First-principles data

1. Ga7AlAs8 (space group Cm), +2% biaxial strain in the (100) plane: PBE a-axis length 14.04 angstrom, unit cell dimension b 8.314 angstrom, c-axis length 7.200 angstrom, density ρ 4.687 g/cm3, mean nearest-neighbor separation 2.498 angstrom, minimum first-shell coordination distance d_min of Ga 2.499 angstrom
2. V3HfO8 (space group C222, #21): r2SCAN magnetization M 0.2 μB/atom
3. ZrZn4P2As2 (space group P4/mmm, #123): MACE-MPA-0 (machine-learned potential) modulus of rigidity (Hill average) 27.83 GPa, Young's modulus (Voigt–Reuss–Hill average) 74.58 GPa, elastic stiffness c11 120.6 GPa, elastic stiffness c12 47.48 GPa, elastic stiffness c13 55.99 GPa, elastic stiffness c33 141.4 GPa
4. GaAl2P2As (space group Cm, #8): PBE mean distance d_avg of the 4 nearest atoms from the Al site 2.415 angstrom
5. WSi2 (space group Fm-3m, #225): PBEsol density of states N(E) averaged over approximately EF ± 0.2 eV 0.730 states/eV per atom, average vF 5.040 10⁵ m/s, relative energy E_rel (reference: P6222 structure) 852.3 meV per atom
6. PbCd3Se4 (space group Cm): TPSS (remark: doubtful: it includes the strain energy of another functional's geometry) formation energy per atom -0.5 eV/atom
7. AlH3 (space group Pnnm): r2SCAN computed band-gap energy 3.8 eV; vs observed: AlH3 (R-3c): optical gap = 3.72 eV (powder, UV-vis diffuse reflectance absorption edge)
8. TiSiC2 (space group P3m1, #156), P3m1 order with 25% unlike pairs: PBE (remark: doubtful: it includes the strain energy of another functional's geometry) formation energy per atom -0.2 eV/atom
9. Pb3Ge5S3Se5, sheet, on the lattice of Sn3Ge5S3Se5: r2SCAN+rVV10 me* 0.48 m0
10. zinc-blende Si0.5Ge0.5 (space group F-43m, #216), +1.2% biaxial strain in the (110) plane: SCAN average volume per atom 22 A^3/atom
11. Mg2SiO4 (space group Fd-3m), +1.8% shear strain between [001] and [110]: PBE mean nearest-neighbor separation 1.795 angstrom, minimum first-shell coordination distance d_min of Si 1.679 angstrom, distance from Si to its farthest first-shell neighbor 1.682 angstrom
12. La2FeAlO6 (space group P4/mmm): PBE density ρ 6.736 g/cm3, mean nearest-neighbor separation 2.064 angstrom, a-axis length 3.821 angstrom, c-axis length 7.711 angstrom, mean distance d_avg of the 6 nearest atoms from the Fe site 1.927 angstrom
13. LaFeO3 (space group Pm-3m): SevenNet-l3i5 (machine-learned potential) average volume per atom 12 A^3/atom; vs observed: LaFeO3 (Pnma): volume = 12.11 Å³/atom (diffraction)
14. PtCoSi2 (space group P4/mmm): PBEsol density ρ 10.51 g/cm3, mean nearest-neighbor separation 2.467 angstrom, a-axis length 2.876 angstrom, c-axis length 5.927 angstrom, mean distance d_avg of the 14 nearest atoms from the Pt site 2.747 angstrom
15. Ti3CN2 (space group P-3m1, #164): LDA average volume per atom 9 A^3/atom
16. Pt4S3Se3Te2 (space group Pm, #6): PET-OMat-S (machine-learned potential) (remark: doubtful: it includes the strain energy of another functional's geometry) formation energy per atom -0.3 eV/atom
17. cubic LaH2, +0.75% uniaxial strain along [001]: PET-OMAD-S (machine-learned potential) average volume per atom 15 A^3/atom; vs observed: unstrained LaH2 (Fm-3m): volume = 15.17 Å³/atom (diffraction)
18. TiTe2, sheet: HSEsol computed band-gap energy 0.0 eV
19. Mn2Ti2BaO9 (space group Pmmn, #59): PBE+U formation energy per atom -2.8 eV/atom
20. SrAlGe (space group P-6m2): PET-OMat-S (machine-learned potential) average volume per atom 26 A^3/atom
21. chalcopyrite GaCuSe2: r2SCAN+D4 (remark: without LO-TO splitting) top zone-centre optical mode 250 cm^-1; vs observed: highest zone-centre phonon = 257 cm⁻¹ (polarised infrared reflectivity)
22. B2 RuZr: PBE average volume per atom 18 A^3/atom; vs observed: volume = 17.16 Å³/atom (diffraction)
23. ordered GaSe0.75S0.25 (space group P3m1, #156), +3.6% shear strain between [11-20] and [0001]: rev-vdW-DF2 computed band-gap energy 0.7 eV
24. ordered Si0.125Ge0.875 (space group P-43m, #215), +1% biaxial strain in the (110) plane: PBEsol (remark: without LO-TO splitting) top zone-centre optical mode 376 cm^-1
25. Sn3V2S8Se2 (space group P3m1, #156): PBE+D3(BJ) formation energy per atom -0.6 eV/atom
26. WTa (space group Cmmm, #65), +3% uniaxial strain along [100]: r2SCAN frequency of the lowest Γ-point optical mode (negative values denote imaginary frequencies) 143.3 cm^-1
27. PbSi2Ge3 (space group Cm, #8), +2.25% biaxial strain in the (100) plane: PBE density of states N(E) averaged over approximately EF ± 0.4 eV 0.126 states/eV per atom, energy difference ΔE with respect to the unstrained lattice 7.621 meV per atom, mean in-plane stress (negative in compression) 2.063 GPa
28. NbScO4 (space group Cmmm, #65): SevenNet-l3i5 (machine-learned potential) frequency of the lowest Γ-point optical mode (negative values denote imaginary frequencies) -140.9 cm^-1
29. ZrHf2SiO8 (space group Pmm2, #25): vdW-DF2 (remark: doubtful: it includes the strain energy of another functional's geometry) formation energy per atom -3.3 eV/atom
30. Cr2WTiC2 (space group P4mm, #99): LDA (remark: doubtful: it includes the strain energy of another functional's geometry) formation energy per atom -0.4 eV/atom
31. InAlGa2AsSb3 (space group Cm, #8): PBEsol formation energy per atom -0.1 eV/atom
32. ordered Ge0.25Si0.75 (space group P-4m2, #115), -4.5% biaxial strain in the (001) plane, other dimensions held: HSE06 computed minimum vertical band gap 1.270 eV